Calculations on Ga2Ca2O5 in Ima2 with r²SCAN yield a volume per atom of 12 Å³/atom.
With r²SCAN, we obtain for Ag12Sr in I4/mmm a volume per atom of 19 Å³/atom.
With r²SCAN, we obtain for rhombohedral perovskite lanthanum gallate a volume per atom of 12 Å³/atom. Experimentally, it has a volume of 11.91 Å³/atom (diffraction).
Calculations on GaMn3V2 in P-3m1 with r²SCAN yield a volume per atom of 14 Å³/atom.
Calculations on HfCu3Te4 in P21/m with rev-vdW-DF2 yield a volume per atom of 25 Å³/atom.
With r2SCAN+rVV10, we obtain for gray antimony (Sb) a volume per atom of 31 Å³/atom. Experiment gives Sb (R-3m) a volume of 30.21 Å³/atom (299 K, diffraction).
Calculations on Fe2Co3Ge in P-3m1 with r²SCAN yield a volume per atom of 12 Å³/atom.
Calculations on Li6MgSn2 in Pnnm with r²SCAN yield a volume per atom of 18 Å³/atom.